Computed values

formula, symmetry, system, functional, result, measured
GeS, "P2_13, cubic", -, PET-MAD-S 1.6 (machine-learned potential), volume per atom 23.1 Å³/atom, GeS (Pnma): volume 20.48 Å³/atom (diffraction)
InAlAsSb, "Pmm2, orthorhombic", "-3.6% biaxial strain in the (100) plane, other dimensions held", LDA, theoretical electronic band gap 0.49 eV, -
lutetium copper oxide LuCuO2, "P6_3/mmc, hexagonal", -, PBEsol, harmonic average of the effective mass of holes over crystal directions 1.387 m0; Hill-averaged shear modulus GH 37.65 GPa; Hill-averaged Young's modulus 103.3 GPa; C11 197.0 GPa; C12 68.38 GPa, -
In5GaP4Bi2, "P3m1, trigonal", -, LDA, electronic density of states near the Fermi level (within about 0.4 eV) 0.152 states/eV per atom, -
ZnGa2GeO6, "P-3m1, trigonal", -, r2SCAN+D3(BJ), unit-cell parameter a 3.012 Å; c 13.95 Å; ρ_calc 5.657 g/cm³; nearest-neighbor distance averaged over all atoms 1.878 Å, -
B3 AlSb, -, +0.75% shear strain between [110] and [001], DSH, theoretical Eg^dir 2.290 eV, "unstrained AlSb (zincblende, F-43m): smallest direct gap 2.3 eV (0 K, at zone centre)"
indium gallium antimonide InGa3Sb2, "P-3m1, trigonal", -, PBEsol, electronic density of states near the Fermi level (within about 0.4 eV) 0.361 states/eV per atom; maximum zone-centre vibrational frequency of the computational cell 127.8 cm^-1, -
Al2NP, P-4m2, -, HSE06, polycrystalline shear wave velocity 4.986 km/s; elastic-constant Debye temperature TD 676.0 K, -
strontium scandium oxide Sr2Sc2O5, "P4/mmm, tetragonal", on the lattice of Ba2Sc2O5, PBEsol, lowest q = 0 optical phonon frequency ν_opt (minus sign if imaginary) -86.98 cm^-1; average ε∞ 4.271; static refractive index n(0) averaged over directions 2.067; double refraction (ne − no) -0.060, -
Na6OSe2, "P-3m1, trigonal", -, r2SCAN+D4, theoretical Eg^dir 2.120 eV, -
GeSi5, Imm2, "-2.25% uniaxial strain along [010], other dimensions held", SOGGA11-X, theoretical electronic band gap 2.50 eV, -
Ge3HfO8, "P2/m, monoclinic", -, r2SCAN, elastic-constant Debye temperature TD 665.7 K, -
Sb4Te4SeS, "P2/m, monoclinic", -, r2SCAN+rVV10, theoretical electronic band gap 0.22 eV, -
indium chromium oxide InCrO2, "R-3m, rhombohedral", +0.5% biaxial strain in the (11-20) plane, r2SCAN, net spin moment 0.75 Bohr magnetons per atom, -
YScF6, Fm-3m, -, PBEsol, volume per atom 18.2 Å³/atom, -
zirconium niobium aluminum carbide ZrNbAlC, "P-3m1, trigonal", -, MACE-MPA-0 (machine-learned potential), volume per atom 15.9 Å³/atom, -